First-principles data

[DFT-LDA] monoclinic AsGa2N3Sb2 (Cm): average volume per atom = 18.4 Å^3/atom
[DFT (r2SCAN)] Re3C (Cmcm): average volume per atom = 12.3 Å^3/atom
[rev-vdW-DF2] trigonal GaGe2SbTe5 (P3m1), +1.5% isotropic strain within the (0001) plane: average volume per atom = 28.7 Å^3/atom
[DFT (PBEsol)] CdMgSSe (P3m1): average volume per atom = 25.4 Å^3/atom
[DFT (PBEsol)] Zn6SeTe5 (P3m1): average volume per atom = 27.0 Å^3/atom
[MACE-MPA-0 (machine-learned potential)] tetragonal CoIn2Ni (P4/mmm): average volume per atom = 15.4 Å^3/atom
[PET-MAD-S 1.6 (machine-learned potential)] cubic PdSi (P2_13): average volume per atom = 14.2 Å^3/atom [measured: PdSi (Pnma): volume = 14.51 Å³/atom (diffraction)]
[MACE-MPA-0 (machine-learned potential)] BiRuO3 (R3c), -3% biaxial strain in the (0001) plane (remark: doubtful: it relaxed to a cell whose proportions differ from the given one's by over 8%): average volume per atom = 12.7 Å^3/atom
[DFT (PBEsol)] TaNbCo3Cu3 (P-6m2), -1.2% biaxial strain in the (11-20) plane: average volume per atom = 12.1 Å^3/atom
[DFT (PBE)] trigonal C3Nb3SiV (P3m1), -1% [1-100] uniaxial strain: average volume per atom = 12.0 Å^3/atom
[MACE-MPA-0 (machine-learned potential)] hexagonal BaCuP (P6_3/mmc), at 1 GPa: average volume per atom = 23.2 Å^3/atom
[DFT (PBE)] tetragonal LiMg (P4/mmm): average volume per atom = 20.3 Å^3/atom